Computed values

With GGA-PBEsol, we obtain for lanthanum cobalt manganite in P2$_{1}$/c a net magnetic moment μ of 0.60 μ_B/atom. In experiments on it, the saturation moment per atom is 0.568 μB (powder, 5 K, vibrating-sample magnetometry at 5 T).
With r²SCAN, we obtain for a (010) surface slab of SrRuSi$_{2}$ (around 8 Å in thickness, indices relative to the ordered structure's axes, outermost Ru exchanged for Fe) a net magnetic moment μ of 0.25 μ_B/atom.
Calculations on an ultrathin sheet of O3-cobalt dioxide (1-layer slab) with r²SCAN+D3(BJ) yield a net magnetic moment μ of 0.33 μ_B/atom.
With r²SCAN, we obtain for FeCo$_{4}$Ge(110) in C2/m (thickness t = 12.6 Å) a net magnetic moment μ of 1.56 μ_B/atom.
With HSE, we obtain for a (10$\bar{1}$1) surface slab of CoNi$_{2}$Al$_{2}$ (around 9 Å in thickness, indices relative to the ordered structure's axes, outermost Al exchanged for In) a net magnetic moment μ of 0.45 μ_B/atom.
Calculations on MgMnP(100) in P4/nmm (thickness t = 9.3 Å) with GGA-PBEsol yield a net magnetic moment μ of 0.57 μ_B/atom.
Calculations on RbVOI$_{4}$ in C2/m with SCAN+rVV10 yield a net magnetic moment μ of 0.16 μ_B/atom.
With HSE03, we obtain for vanadium dioxide in I4/m a net magnetic moment μ of 0.33 μ_B/atom.
With HSE, we obtain for BaIrNiCu(11$\bar{2}$0) in R3m (thickness t = 4.2 Å) a net magnetic moment μ of 0.25 μ_B/atom.
With GGA-PBEsol, we obtain for NbVFe$_{2}$(110) in P4/mmm (thickness t = 3.9 Å) (remark: doubtful) a net magnetic moment μ of 0.27 μ_B/atom.
With r²SCAN+D3(BJ), we obtain for barium vanadium sulfide in C222$_{1}$ a net magnetic moment μ of 0.19 μ_B/atom.
Calculations on NpIrSn(10$\bar{1}$0) in P$\bar{6}$2m (thickness t = 12.6 Å) with GGA-PBEsol yield a net magnetic moment μ of 1.15 μ_B/atom.
Calculations on MnPt$_{3}$O$_{8}$ in R$\bar{3}$m with r²SCAN+rVV10 (remark: not the ground state) yield a net magnetic moment μ of 0.25 μ_B/atom.
With r²SCAN, we obtain for LaCrF$_{6}$(001) in Fm$\bar{3}$m (thickness t = 8.4 Å) a net magnetic moment μ of 0.38 μ_B/atom.
Calculations on the (001) surface of Ta2Mn in I4/mmm (4.8 Å film) with HSE yield a net magnetic moment μ of 0.24 μ_B/atom.
Calculations on CoNi$_{3}$Cu$_{2}$ in Pmn2$_{1}$ with HSE yield a net magnetic moment μ of 0.72 μ_B/atom.
With r²SCAN, we obtain for CoCu$_{5}$Al(11$\bar{2}$0) in R3m (thickness t = 3.8 Å) a net magnetic moment μ of 0.28 μ_B/atom.
With PBEsol+D3(BJ)-ATM, we obtain for U$_{2}$N$_{2}$Te(101) in I4/mmm (thickness t = 11.0 Å) a net magnetic moment μ of 0.80 μ_B/atom.
With DFT-LDA, we obtain for an ultrathin sheet of manganese ditelluride in P$\bar{3}$m1 (3L) a net magnetic moment μ of 0.76 μ_B/atom.
Calculations on MnIr5 in Cmmm with GGA-PBEsol yield a net magnetic moment μ of 0.30 μ_B/atom.
Calculations on TaFeGe in P63mc with HSEsol yield a net magnetic moment μ of 0.62 μ_B/atom.
Calculations on MnNi$_{2}$(001) in I4$_{1}$/amd (thickness t = 16.2 Å) with HSEsol yield a net magnetic moment μ of 1.77 μ_B/atom.
With PBEsol+SOC, we obtain for MoFe$_{2}$Al in Fm$\bar{3}$m (remark: not the ground state) a net magnetic moment μ of 0.20 μ_B/atom.
Calculations on La$_{2}$FeCo$_{3}$As$_{2}$N$_{2}$ in Cm with GGA-PBEsol yield a net magnetic moment μ of 0.23 μ_B/atom.
Calculations on MnCoFe6Ni16 in Cmmm with r²SCAN yield a net magnetic moment μ of 1.44 μ_B/atom.
With r²SCAN, we obtain for Ni$_{5}$Sn(100) in Cmmm (thickness t = 3.7 Å) (remark: doubtful) a net magnetic moment μ of 0.47 μ_B/atom.
Calculations on MnPt2Al in P4/mmm with PBEsol+SOC (remark: not the ground state) yield a net magnetic moment μ of 1.06 μ_B/atom.
With HSE, we obtain for La$_{2}$CoNiO$_{6}$(11$\bar{2}$0) in R$\bar{3}$ (thickness t = 5.4 Å) a net magnetic moment μ of 0.30 μ_B/atom.
With GGA-PBEsol, we obtain for RhCo in C2/m (remark: doubtful) a net magnetic moment μ of 0.86 μ_B/atom.
With rVV10, we obtain for an ultrathin sheet of Li$_{2}$RuBr$_{6}$ in P$\bar{3}$1m (2L) a net magnetic moment μ of 0.22 μ_B/atom.
Calculations on NiFe in I4$_{1}$/amd with HSE12s yield a net magnetic moment μ of 2.09 μ_B/atom. As measured, NiFe (alloy, Fm-3m) has a saturation moment per atom of 1.64 μB (magnetic induction).
Calculations on orthorhombic Rh2UB2C in Fmmm, No. 69 with PBEsol+SOC yield a net magnetic moment μ of 0.25 μ_B/atom.